{"compound": "fcc Ti", "method": "SevenNet-0 (machine-learned potential)", "cell volume per atom [Å3/atom]": 17.4, "expt.": "Ti (P63/mmc): volume 17.64 Å³/atom (diffraction)"}
{"compound": "CsCl-type IrAl", "method": "BLYP", "cell volume per atom [Å3/atom]": 14.3}
{"compound": "ordered Sn0.375Ge0.375Si0.25", "space_group": "P3m1", "system": "at 1.5 GPa", "method": "PBEsol", "cell volume per atom [Å3/atom]": 25.5}
{"compound": "Ti3AlC2 MAX phase", "method": "PET-OMAD-S (machine-learned potential)", "cell volume per atom [Å3/atom]": 12.4}
{"compound": "Pb2CdSn3Te6", "space_group": "P4/mmm", "method": "MACE-MPA-0 (machine-learned potential)", "cell volume per atom [Å3/atom]": 33.1}
{"compound": "ordered Hf0.25Zr0.75N", "space_group": "C2/m", "method": "PBE", "cell volume per atom [Å3/atom]": 12.0}
{"compound": "TiO", "space_group": "P63/mmc", "method": "GFN1-xTB (tight binding)", "cell volume per atom [Å3/atom]": 10.0, "expt.": "TiO (Fm-3m): volume 9.11 Å³/atom (diffraction)"}
{"compound": "Ge2InSbTe5", "space_group": "Cm", "method": "MACE-MPA-0 (machine-learned potential)", "cell volume per atom [Å3/atom]": 31.7}
{"compound": "Hf4ZrC4N", "space_group": "R3m", "method": "PBE", "cell volume per atom [Å3/atom]": 12.5}
{"compound": "CoNi3Si4", "space_group": "Pm", "system": "+1.5% biaxial strain in the (010) plane", "method": "CHGNet 0.3.0 (machine-learned potential)", "remark": "doubtful: it relaxed to a cell whose proportions differ from the given one's by over 8%", "cell volume per atom [Å3/atom]": 12.1}
{"compound": "alpha-MnTe", "space_group": "P63/mmc", "system": "-3% biaxial strain in the (0001) plane", "method": "LDA", "cell volume per atom [Å3/atom]": 20.8, "expt.": "unstrained MnTe (P63/mmc): volume 25.70 Å³/atom (300 K, diffraction)"}
{"compound": "In3Ga3As4Sb2", "space_group": "Cm", "method": "PET-MAD-S 1.6+D3(BJ) (machine-learned potential)", "cell volume per atom [Å3/atom]": 27.1}
{"compound": "Sr3AsBi", "space_group": "Pm-3m", "system": "at 1.5 GPa", "method": "r²SCAN", "cell volume per atom [Å3/atom]": 38.3}
{"compound": "ordered Zr0.5Ti0.5O2", "space_group": "Cmmm", "system": "-1% biaxial strain in the (001) plane", "method": "PET-OMAD-S+D3(BJ) (machine-learned potential)", "cell volume per atom [Å3/atom]": 11.2}
{"compound": "ordered In0.5Al0.5N", "space_group": "Pna21", "method": "PBEsol", "cell volume per atom [Å3/atom]": 12.7}
{"compound": "TiMoN2", "space_group": "P3m1", "system": "-1% biaxial strain in the (0001) plane", "method": "PET-OMat-S (machine-learned potential)", "cell volume per atom [Å3/atom]": 9.8}
{"compound": "LaPt2GeAs", "space_group": "Pmm2", "method": "PET-MAD-S 1.6 (machine-learned potential)", "cell volume per atom [Å3/atom]": 19.6}
{"compound": "ZnTe", "space_group": "P63mc", "method": "SevenNet-l3i5 (machine-learned potential)", "cell volume per atom [Å3/atom]": 29.6, "expt.": "ZnTe (F-43m): volume 28.22 Å³/atom (diffraction)"}
{"compound": "In3P2As", "space_group": "I-4m2", "method": "PBE+D4", "cell volume per atom [Å3/atom]": 26.7}
{"compound": "GaAlSb2", "space_group": "P3m1", "method": "PBEsol+D3(BJ)", "cell volume per atom [Å3/atom]": 27.9}
{"compound": "LiCaGaAs2", "space_group": "P3m1", "system": "-3.6% biaxial strain in the (0001) plane", "method": "r²SCAN", "cell volume per atom [Å3/atom]": 20.2}
{"compound": "PbSnTi2O6", "space_group": "P4/mmm", "method": "SevenNet-0 (machine-learned potential)", "cell volume per atom [Å3/atom]": 12.4}
{"compound": "TiCuAl4", "space_group": "Amm2", "system": "+0.5% biaxial strain in the (001) plane", "method": "EAM (force field)", "cell volume per atom [Å3/atom]": 16.2}
{"compound": "W3SnSSe7", "space_group": "P3m1", "system": "-0.8% biaxial strain in the (0001) plane", "method": "PBE+D3(BJ)", "cell volume per atom [Å3/atom]": 20.3}
{"compound": "Fe21Pb2Ge6", "space_group": "Fm-3m", "method": "PBE", "cell volume per atom [Å3/atom]": 14.0}
{"compound": "rutile-type ZrO2", "space_group": "P42/mnm", "system": "-0.5% biaxial strain in the (001) plane", "method": "rigid-ion Morse (force field)", "cell volume per atom [Å3/atom]": 12.7, "expt.": "unstrained ZrO2 (P21/c): volume 11.72 Å³/atom (diffraction)"}
{"compound": "InGaNSb", "space_group": "Pmm2", "method": "PBE", "cell volume per atom [Å3/atom]": 21.7}
{"compound": "Ga5AlP2As4", "space_group": "R3", "system": "at 4 GPa", "method": "PET-OMAD-S+D3(BJ) (machine-learned potential)", "cell volume per atom [Å3/atom]": 20.2}
{"compound": "Cs2SnBrClI4", "space_group": "I4mm", "method": "PET-MAD-S 1.6 (machine-learned potential)", "cell volume per atom [Å3/atom]": 41.6}
{"compound": "Ag2CuAl", "space_group": "I-4m2", "method": "rVV10", "cell volume per atom [Å3/atom]": 15.9}
{"compound": "tetragonal Cu2HgI4", "system": "-2.4% biaxial strain in the (100) plane", "method": "GFN1-xTB (tight binding)", "cell volume per atom [Å3/atom]": 32.7, "expt.": "unstrained Cu2HgI4 (I-42m): volume 32.45 Å³/atom (diffraction)"}
{"compound": "K2Sn2AsSb", "space_group": "P3m1", "method": "PET-OMAD-S+D3(BJ) (machine-learned potential)", "cell volume per atom [Å3/atom]": 31.2}